CuGeAsSe (space group R3m), (11-20) surface, 7.9 Å film / r2SCAN+SOC / calculated direct gap Eg,dir: 0.615 eV
Bi3Sb3S4Te5 (space group P1) / rVV10 / calculated direct gap Eg,dir: 0.436 eV
BaAgBi (space group P63/mmc), (11-20) facet, 4.9 Å film / HSEsol / calculated direct gap Eg,dir: 1.258 eV
MgCd2HgTe4 (space group R3m), (11-20) facet, 4.6 Å film / HSE06 hybrid DFT / calculated direct gap Eg,dir: 2.672 eV
Cs2PdTe2 (space group Immm), (010) facet, 16.4 Å film / HSE06 hybrid DFT / calculated direct gap Eg,dir: 1.501 eV
SrBeSbH (space group P3m1), (11-20) facet, 4.2 Å film / r2SCAN meta-GGA / calculated direct gap Eg,dir: 1.971 eV
CuI (space group P-3m1), sheet, 3 layers / LDA+SOC / calculated direct gap Eg,dir: 1.360 eV; vs measured: bulk CuI (sphalerite, F-43m): band gap 3.06 eV (298 K)
Sr2ZrSnO6 (space group P21/c), (010) facet, 8.7 Å film / r2SCAN meta-GGA / calculated direct gap Eg,dir: 3.065 eV
Ba2SeH2 (space group P-3m1) / DFT (PBEsol) / calculated direct gap Eg,dir: 2.171 eV
LiSn3BiTe5, (11-20) film, about 9 Å thick (on the ordered crystal's own axes) / HSE03 / calculated direct gap Eg,dir: 0.865 eV
ordered ZnS0.2Te0.8 (space group Imm2), (100) facet, 8.4 Å film / HSE06 hybrid DFT / calculated direct gap Eg,dir: 2.802 eV
MgCdHgTe3 (space group Cm), (010) facet, 6.9 Å film / HSE06 hybrid DFT / calculated direct gap Eg,dir: 2.269 eV
Cd3Zn2S2Se3 (space group R3m) / PBEsol+D3(BJ) / calculated direct gap Eg,dir: 0.675 eV
MoTe2 (space group P-6m2), sheet, 1 layer / HISS / calculated direct gap Eg,dir: 1.515 eV / hole eff. mass (directional harmonic avg.): 0.526 mₑ; vs measured: bulk MoTe2 (P63/mmc): smallest direct gap 1.06 eV (spectroscopic ellipsometry)
CsRbIn2O2 (space group Cm) / HSE03+SOC / calculated direct gap Eg,dir: 1.783 eV / hole eff. mass (directional harmonic avg.): 1.040 mₑ
VSe2H (space group R3m), sheet, 1 layer / vdW-DF3-opt1 / calculated direct gap Eg,dir: 1.771 eV
Na2AgAsS4 (space group I-4), (100) facet, 7.0 Å film / HSE06 hybrid DFT / calculated direct gap Eg,dir: 3.021 eV
Ga2AlP3 (space group C2), (100) surface, 5.8 Å film / HSE06@PBE / calculated direct gap Eg,dir: 1.210 eV
PtPd3Te8 (space group P-3m1), (10-10) facet, 3.5 Å film / r2SCAN meta-GGA / calculated direct gap Eg,dir: 0.686 eV
HfSn4S9Se (space group Cm), sheet, 2 layers / HSEsol / calculated direct gap Eg,dir: 1.745 eV / hole eff. mass (directional harmonic avg.): 0.307 mₑ
GaAlNAs (space group Pmn21), (100) facet, 3.5 Å film / mBEEF / calculated direct gap Eg,dir: 2.538 eV
HgBiAs (space group P3m1), (11-20) facet, 8.2 Å film / HISS+SOC / calculated direct gap Eg,dir: 0.965 eV
LaYO2Te (space group I4mm) / HSE06 hybrid DFT / calculated direct gap Eg,dir: 3.084 eV
TcP3 (space group Pnma) / HISS / calculated direct gap Eg,dir: 1.074 eV